Calculated properties

LuMo2Al4 (I4/mmm)
functional: DFT (r2SCAN)
volume: 17 Å³/atom

rhombohedral TlLuTe2 (R-3m, rhombohedral)
functional: DFT (r2SCAN)
density: 7.79 g/cm³
energy above competing phases: -54 meV/atom
cohesive energy: 3.91 eV/atom
measured: density 7.73 g/cm³ (α-NaFeO2 type, X-ray density)

trigonal GeF2 (P3_121, trigonal)
functional: r2SCAN+rVV10
net magnetic moment: 0.0 μB/atom

VMnCo2C (P4/mmm)
functional: a learned potential, which relaxed it where DFT didn't
volume, as a learned potential alone relaxes it: 10.77 Å³ per atom
formation energy, as a learned potential alone relaxes it: -0.132 eV per atom
energy above rivals, as a learned potential alone relaxes it: 119 meV per atom

orthorhombic V3Fe2RuSb3 (Imm2, orthorhombic)
functional: r2SCAN+rVV10
density: 8.00 g/cm³
energy above competing phases: 59 meV/atom
cohesive energy: 4.59 eV/atom
states at Fermi level: 0.10 per eV per atom

cubic MnRu3C (Pm-3m, cubic)
functional: DFT (PBE)
volume: 13 Å³/atom

AgCo2CrS4 (C2/m)
functional: DFT (r2SCAN)
density: 4.45 g/cm³
energy above competing phases: 45 meV/atom
cohesive energy: 4.06 eV/atom

tetragonal Ag6O(AsO4)2 (I4/mmm, tetragonal)
functional: DFT (r2SCAN)
largest atomic moment: 0.37 μB
magnetisation: 0.10 T
size of the spin polarisation at Fermi level: 76 %
lead of parallel spins over the best other order: 22 meV per magnetic atom

monoclinic Ni4Nb2O9 (C2/c, monoclinic)
functional: r2SCAN+U
density: 5.87 g/cm³
energy above competing phases: 75 meV/atom

triclinic Li3ZnAlS4 (P1, triclinic)
functional: r2SCANh
theoretical band gap: 4.7 eV

tetragonal SrRu2C2 (I4/mmm, tetragonal)
functional: DFT (PBE)
volume: 15 Å³/atom

Heusler Co2TiGa
functional: DFT (PBE)
formation energy: -0.5 eV/atom
measured: formation enthalpy -216.8 kJ/mol (powder, 298 K, high-temperature direct synthesis calorimetry)